PET-MAD-S 1.6 (machine-learned potential) run on trigonal ordered In₀.₇₅Al₀.₂₅N [P3m1] finished: volume = 14.2 Å³ per atom
PBEsol run on rhombohedral Cu₆InAuS₄ [R3̄] finished: volume = 16.0 Å³ per atom
PBE run on trigonal TaSiC₂ [P3m1], -0.5% (0001) biaxial strain finished: volume = 12.3 Å³ per atom
PBEsol run on orthorhombic ordered TiSi₀.₅Ge₀.₅ [Pmma], -1% (010) biaxial strain finished: volume = 16.9 Å³ per atom
PET-OMat-S (machine-learned potential) run on Sc2InAl3N6 [Cm], -1.5% biaxial strain in the (001) plane finished: volume = 10.2 Å³ per atom
PBEsol run on monoclinic MnFe₃Ni₄ [P2/m], -1.5% (001) biaxial strain finished: volume = 10.5 Å³ per atom
MACE-MPA-0 (machine-learned potential) run on LuBiAl2O6 [Fm-3m], at 3 GPa finished: volume = 10.3 Å³ per atom
rev-vdW-DF2 run on trigonal GeBi₄Te₇ [P3̄m1], -1% (0001) biaxial strain finished: volume = 33.0 Å³ per atom
SevenNet-l3i5 (machine-learned potential) run on Cd4HgTe5 [Imm2], +1.5% uniaxial strain along [100] finished: volume = 36.7 Å³ per atom
MACE-MPA-0 (machine-learned potential) run on cubic BaTiO₃ [Pm3̄m] finished: volume = 13.1 Å³ per atom [lab value: volume = 12.86 Å³/atom (diffraction)]
PBEsol run on trigonal HfTi₃Nb₂N₆ [P3m1] finished: volume = 10.1 Å³ per atom
PET-MAD-S 1.6 (machine-learned potential) run on monoclinic TiTa₂W₃ [P2/m] finished: volume = 16.6 Å³ per atom
PBEsol run on rhombohedral CdSc₂O₄ [R3m] finished: volume = 13.3 Å³ per atom
PET-MAD-S 1.6 (machine-learned potential) run on cubic LiCaBr₃ [Pm3̄m] finished: volume = 35.8 Å³ per atom
PET-MAD-S 1.6 (machine-learned potential) run on rock salt CaTe [Fm3̄m], +1% axial strain in the [001] direction finished: volume = 32.8 Å³ per atom [lab value: unstrained CaTe (Fm-3m): volume = 31.93 Å³/atom (diffraction)]
r2SCAN run on zinc blende ZnS, -1% (111) biaxial strain finished: volume = 19.3 Å³ per atom [lab value: unstrained ZnS (F-43m): volume = 19.78 Å³/atom (diffraction)]
optB88-vdW run on rhombohedral TaS₂ [R3̄m] finished: volume = 20.0 Å³ per atom [lab value: TaS2 (Fmm2): volume = 35.06 Å³/atom (diffraction)]
LDA run on cubic CsTlCl3 [Fm-3m], -3% uniaxial strain along [111] finished: volume = 31.5 Å³ per atom
SevenNet-0 (machine-learned potential) run on hexagonal Ca₃FeN₃ [P6₃/m], -0.5% (0001) biaxial strain finished: volume = 15.9 Å³ per atom
PET-MAD-S 1.6 (machine-learned potential) run on Ba4BiAsSb2O12 [I4/mmm], +2% uniaxial strain along [001] finished: volume = 15.1 Å³ per atom
PBE+U run on monoclinic V₂Mn₉FeO₁₆ [C2/m] finished: volume = 12.1 Å³ per atom
SevenNet-l3i5 (machine-learned potential) run on monoclinic Zr₃CN₂ [C2/m], C2/m configuration, 50% heteroatomic pairs finished: volume = 12.6 Å³ per atom
GFN1-xTB (tight binding) run on orthorhombic ordered W₀.₅Mo₀.₅Se₂ [Pmma], +1% (001) biaxial strain finished: volume = 19.7 Å³ per atom
r2SCAN run on NaO [Immm] finished: volume = 12.8 Å³ per atom [lab value: NaO (P-62m): volume = 12.40 Å³/atom (diffraction)]
MACE-MPA-0 (machine-learned potential) run on tetragonal SrTi₂ZrO₆ [P4/mmm], P = 12 GPa finished: volume = 11.2 Å³ per atom
MACE-MPA-0+D3(BJ) (machine-learned potential) run on orthorhombic Sr₃ZrTi₂O₉ [Cmmm] finished: volume = 12.9 Å³ per atom
BLYP run on diamond-cubic Ge, P = 1.5 GPa finished: volume = 25.2 Å³ per atom [lab value: Ge (Fd-3m) at ambient pressure: volume = 22.64 Å³/atom (298 K, diffraction)]
MACE-MPA-0 (machine-learned potential) run on tetragonal PbIn [I4̄m2] finished: volume = 30.8 Å³ per atom
r2SCAN run on monoclinic HfTi₂VO₈ [Pm] finished: volume = 10.8 Å³ per atom
PBE run on WAl12 [Im-3] finished: volume = 16.8 Å³ per atom
r2SCAN run on zinc-blende CdS [F-43m], -1.5% uniaxial strain along [001] finished: volume = 25.4 Å³ per atom [lab value: unstrained CdS (F-43m): volume = 24.81 Å³/atom (diffraction)]
PBE run on Cd2SeTe [Amm2] finished: volume = 28.6 Å³ per atom